r²SCAN+rVV10 run on tiemannite (HgSe) finished: K0 = 53 GPa; vs experimental value: bulk modulus 50 GPa
RPA, on RPBE's structures run on PdCu₃Zn₂ (100) (C2/m), sites: 1 finished: adsorption energy ΔE_ads of H at the random-phase approximation (RPA) level = -0.10 eV
DFT-r2SCAN run on YHf₂WRe₅ (101) (Cmcm) finished: surface energy = 2.9 J m-2
DFT-r2SCAN run on LiLu₁₅Ti₇MoO₄₀ (P1) finished: theoretical density = 6.92 g/cm3, formation energy with respect to competing phases = 93 meV per atom, cohesion energy = 6.91 eV per atom